Calculated properties

Calculations on Zr3TiN4 (P4/mmm) with DFT-PBE yield a lattice constant a of 3.204 Å, a lattice constant c of 9.033 Å, a density of 6.761 g/cm³, a mean distance to the nearest neighbour of 2.207 Å, a shortest distance from N to its first shell of neighbours of 2.183 Å and a longest distance from N to its first shell of neighbours of 2.334 Å.
As measured, La4Ni3O8 (I4/mmm) has a = 3.97, c = 26.092 Å (single crystal, 295 K, synchrotron single-crystal XRD). Calculations on T′-La438 with DFT-PBE yield a lattice constant a of 3.966 Å, a lattice constant c of 26.34 Å, a density of 6.891 g/cm³, a mean distance to the nearest neighbour of 2.158 Å, a shortest distance from La to its first shell of neighbours of 2.363 Å and a longest distance from La to its first shell of neighbours of 2.639 Å.
With DFT-PBEsol, we obtain for MgNbSc2 (Pmm2) (at 8 GPa) a lattice constant a of 2.935 Å, a lattice constant b of 4.745 Å, a lattice constant c of 5.464 Å, a density of 4.521 g/cm³, a mean distance to the nearest neighbour of 2.923 Å and a mean distance from the Nb site to its 12 nearest neighbours of 2.989 Å.
Calculations on Lu2TaNbO8 (Immm) with DFT-r2SCAN yield a lattice constant a of 6.403 Å, a lattice constant b of 6.851 Å, a lattice constant c of 7.032 Å, a density of 8.095 g/cm³ and a mean distance to the nearest neighbour of 2.014 Å.
Calculations on AgBaNaSe4Sn (C2) (at 4 GPa) with DFT-PBE (remark: doubtful) yield a lattice constant a of 10.36 Å, a lattice constant c of 7.346 Å, a shortest distance from Ba to its first shell of neighbours of 3.334 Å, a longest distance from Ba to its first shell of neighbours of 3.381 Å and a change in volume of -10.48 %.
Calculations on ZrTa3Si2 (Pmc21) (+3% biaxial strain in the (001) plane) with DFT-PBE yield a lattice constant a of 5.303 Å, a lattice constant b of 6.471 Å, a lattice constant c of 6.139 Å, a density of 10.88 g/cm³, a mean distance to the nearest neighbour of 2.657 Å and a shortest distance from Zr to its first shell of neighbours of 2.747 Å.
With DFT-PBE, we obtain for AlInTe3 (P6_3/mmc) a lattice constant a of 4.607 Å, a lattice constant c of 17.66 Å, a density of 5.368 g/cm³ and a mean distance to the nearest neighbour of 2.818 Å.
With DFT-PBEsol, we obtain for Co3Ir2Ni (C2/m) a lattice constant a of 10.98 Å, a lattice constant b of 2.591 Å, a lattice constant c of 5.103 Å, a density of 14.54 g/cm³, a mean distance to the nearest neighbour of 2.502 Å and a β of the conventional cell of 102.6 °.